Q: What does GGA-PBE give for Ta3Co5B2 (space group P4/mbm)?
A: The calculated gap between filled and empty bands at the mesh's k-points, which can be wider than the band gap (0 if under 0.1 eV) is 0.00 eV.

Task: estimate the PET-OMat-S (machine-learned potential) result for shandite (Pb₂Ni₃S₂) (under biaxial strain of +2% in the (0001) plane).
Answer: energy relative to the unstrained cell 4.198 meV/atom and mean in-plane stress, positive in tension 1.784 GPa

Q: What does GGA-PBEsol give for AlWN₂ (space group P3m1, no. 156) (under biaxial strain of +1.5% in the (0001) plane)?
A: The density of states within about 0.2 eV of the Fermi level is 0.704 states/eV per atom and the mean Fermi velocity is 2.365 10⁵ m/s.

Q: What does GGA-PBEsol give for tetragonal perovskite RuSrO₃ (space group I4/mcm, no. 140) (uniaxially strained by +0.75% along [100])?
A: The lattice constant c is 7.897 Å, the density is 6.593 g/cm³, the mean distance to the nearest neighbour is 2.086 Å, the shortest distance from O to its first shell of neighbours is 1.974 Å, the longest distance from O to its first shell of neighbours is 1.977 Å and the mean transverse strain is -0.239 %.
In the lab, unstrained RuSrO3 (orthorhombic perovskite, Pnma) shows a density of 6518 kg/m³.

Task: estimate the r2SCAN+rVV10 result for alpha-BeCl₂ (space group Ibam, no. 72).
Answer: electron effective mass 0.60 electron masses

Q: What does GGA-PBEsol give for Sn₂ZnMgO₆ (space group Pm, no. 6) (uniaxially strained by +1.5% along [010])?
A: The calculated band gap is 0.40 eV.

Q: What does EAM (force field) give for Ni₃Co₄Fe₇ (space group Pm, no. 6) (strained +0.75% in shear between [001] and [010])?
A: The energy relative to the unstrained cell is 0.194 meV/atom and the shear stress is 0.718 GPa.

Q: What does GGA-PBE give for Zn₃Cd₃MgO₇ (space group Cm, no. 8)?
A: The electron effective mass is 0.09 electron masses.

Task: estimate the r2SCAN meta-GGA result for Nb₃Hf₃C₄ (space group P3m1, no. 156).
Answer: volume 14.3 Å³ per atom

Task: estimate the GGA-PBE result for an ultrathin sheet of HfSTe (fixed ReSTe cell) (remark: doubtful).
Answer: work function 3.88 eV

Task: estimate the rigid-ion Morse (force field) result for Mg5ZnO6 (space group C2/m) (-2.4% biaxial strain in the (001) plane).
Answer: energy relative to the unstrained cell 12.42 meV/atom and mean in-plane stress, positive in tension -9.263 GPa

Q: What does GGA-PBE give for B2 FeCo (remark: doubtful: the cells may differ in a second way, such as a distortion that only some of them made, so their differences needn't come from the stated change)?
A: The density of states within about 0.4 eV of the Fermi level is 0.665 states/eV per atom, the spin polarisation near the Fermi level is -53.93 %, the largest spin moment on one atom is 2.808 μB and the energy relative to the R-3m order is -122.3 meV/atom.
As measured, FeCo (Pm-3m) has an ordered moment of 2.9 μB (for Fe).

Q: What does WC give for a sheet of GaS (-1.5% uniaxial strain in its plane, at right angles to a shortest lattice vector)?
A: The calculated smallest direct gap is 2.945 eV.

Task: estimate the GGA-PBEsol result for Pt₄B₃ (space group C2/c, no. 15).
Answer: density of states within about 0.4 eV of the Fermi level 0.229 states/eV per atom

Task: estimate the MACE-MPA-0 (machine-learned potential) result for Ni₇Mn₂Fe₃ (space group Pmmm, no. 47) (remark: without LO-TO splitting).
Answer: highest zone-center phonon 272 cm⁻¹

Task: estimate the GGA-PBE result for rhombohedral AgBiSe2 (space group R-3m) (-1.2% biaxial strain in the (11-20) plane) (remark: doubtful: the gap is so narrow that the bands may be crossed or inverted).
Answer: calculated band gap 0.08 eV
In the lab, unstrained AgBiSe2 (P-3m1) shows a band gap of 0.6 eV (at an unstated temperature).